Simulation summary

formula & symmetry & system & theory & remark & result & observed \\
\hline
HfNb3O6 & R-3 & La-on-Hf substitution, sublattice concentration 1/4 & DFT-PBEsol & doubtful: two programs disagree under PBEsol & energy of substitution 1.51 eV & - \\
V2MoCr & Fm-3m & (110) surface, 8.4 Å film & MS0 & doubtful: it includes the strain energy of another functional's geometry & surface energy per unit area 2.99 J m⁻² & - \\
scheelite-type strontium molybdate & I41/a & H-on-O substitution, 12.5% H substitution & r2SCAN+SOC & doubtful: differences from other cells or methods may come from unequal k-meshes, smearings or other settings & largest atomic spin magnetic moment 0.740 μB & - \\
Fe2Pt3V & - & slab cut parallel to the (110) plane, approximately 8 Å in thickness, {110}-oriented with respect to the parent tetragonal axes & DFT-r2SCAN & doubtful & net magnetic moment μ 1.22 μB/atom & - \\
AgLaSrTe3 & P21/m & - & DFT-PBEsol & - & average electron effective mass 0.38 mₑ & - \\
Mo2TaVW4 & P-4m2 & neutral W vacancy (site 3 of 3), 32-atom cell, chemical potentials of the pure elements & PET-MAD-S 1.6 (machine-learned potential) & - & defect formation enthalpy ΔHf 3.16 eV & - \\
Al3RhRu2 & P4/mmm & - & rMS-RPBEl & - & density of states N(E) averaged over approximately EF ± 0.4 eV 0.567 states/eV per atom & - \\
NaAgGa2Se4 & I-4 & - & DFT-PBEsol & - & hole effective mass mh* harmonically averaged over directions 0.312 mₑ; VRH shear modulus G 11.33 GPa; aggregate Young's modulus Y (VRH) 31.43 GPa; maximum zone-centre vibrational frequency of the computational cell 253.4 1/cm; Hill-averaged Poisson ratio 0.387; longitudinal sound velocity vl (polycrystalline) 3.591 km/s & - \\
Cd4ZnO5 & R3m & (11-20) surface, 5.2 Å film & DFT-HSE06 & - & computed Eg 2.10 eV & Cd0.8Zn0.2O (alloy, Fm-3m): optical gap = 2.52 eV (film, Optical gap) \\
AlLa2Pt & R3m & Ga-on-Al substitution, sublattice concentration 1/8 & DFT-r2SCAN & - & a-axis lattice constant 4.576 Å; lattice constant c 16.90 Å; average bond length at the dopant site (3 nearest neighbors) 2.716 Å; relative change in volume per atom 0.244 % & - \\
Ir3Te2 & R32 & - & DFT-r2SCAN & - & density of states N(E) averaged over approximately EF ± 0.4 eV 0.729 states/eV per atom & - \\
Hf2N4Sc3 & C2/m & (001) face, 6.7-Å-thick slab & HISS & - & work function 3.66 eV & - \\
BrI2NbO & C2/m & Zr-on-Nb substitution, sublattice concentration 1/6 & r2SCAN+rVV10 & - & a-axis lattice constant 14.20 Å; unit-cell edge length b 3.830 Å; lattice constant c 12.25 Å; average bond length at the dopant site (2 nearest neighbors) 2.022 Å; relative change in volume per atom 1.437 % & - \\
Se10Sn2TiZr2 & C2/m & - & DFT-r2SCAN & doubtful: it includes the strain energy of another functional's geometry & formation energy -1.03 eV atom⁻¹ & - \\
Ni3Sn-type InTi3 & - & Pb-on-In substitution, sublattice concentration 1/6 & PET-OMat-S (machine-learned potential) & - & energy of substitution 0.30 eV & - \\
HfS4Se4Zr3 & P3 & Sb-on-S substitution (next to 1 Hf and 2 Zr), sublattice concentration 1/12 & HSE06+D3(BJ) & doubtful & computed largest gap near EF 0.440 eV & - \\